Calculated properties

crystal & space group & case & method & remark & result & measured \\
\hline
Mg$_3$Pd & P6$_3$/mmc & - & r²SCAN & - & atomic volume 19 Å³/atom & Mg3Pd (P63cm): volume = 19.39 Å³/atom (293 K, diffraction) \\
MnCoGa & P$\bar{3}$m1 & - & r²SCAN & - & bulk modulus B$_0$ 129 GPa & - \\
Cd$_4$TeSe$_3$ & P$\bar{4}$3m & - & at 0 K, r2SCAN+rVV10 & - & largest linear electro-optic coefficient at constant strain 4.80 pm/V; clamped Pockels figure of merit n³r maximised over direction 86.3 pm/V; highest ratio of constant-strain n³r to relative permittivity along the field 8.47 pm/V & - \\
perovskite SrOsO$_3$ & Pnma & - & r²SCAN & - & atomic volume 12 Å³/atom & - \\
MgZr$_8$ & C2/m & - & r²SCAN & - & shear modulus G 40 GPa; modulus of elasticity 105 GPa & - \\
copper zinc silicon selenide & Pmn2$_1$ & - & r²SCAN & - & largest principal value of the r2SCAN BTE lattice thermal conductivity tensor at 300 K 5.42 W/(m K) & - \\
Pb2Bi2Se5 & P-3m1 & - & vdW-DF-cx & - & atomic volume 28 Å³/atom & - \\
MgZnSn$_2$As$_4$ & I$\bar{4}$ & - & TASK & - & computed E$_g$^dir − E$_g$ (TASK) 0.00 eV & - \\
Na$_2$CuFeO$_4$ & P2/m & - & Boltzmann equation in the hybrid HSE06 & without scattering by spins & ratio of κ$_L$ along the most conductive direction to that along the least conductive at 300 K (Boltzmann transport, HSE06) 2.15; phonon thermal conductivity κ$_{ph}$ in the direction where it is lowest, from the Boltzmann equation with HSE06 at 300 K 6.90 W/(m K); κ$_l$,avg (HSE06, T = 300 K) 11.78 W/(m K) & - \\
ScIrGe & Pnma & - & r²SCAN & - & photon-energy span of the hyperbolic band 0.00 eV; metric chroma (C*) 2; CIE L* 74; a* (+ red, − green) 2; CIE b* 1; smallest eigenvalue of the plasma frequency tensor 1.45 eV & - \\
TiWB$_2$ & Pmc2$_1$ & spin-orbit: if heavy & Ziman's formula (on r2SCAN's electron-phonon coupling, with PBEsol's spin-orbit correction) & - & relative increase in electron-phonon resistivity with temperature at 300 K in r²SCAN (spin-orbit correction included, if any) 0.464 % per K & - \\
Ca2CdN2 & I4/mmm & - & r²SCAN & - & atomic volume 17 Å³/atom & - \\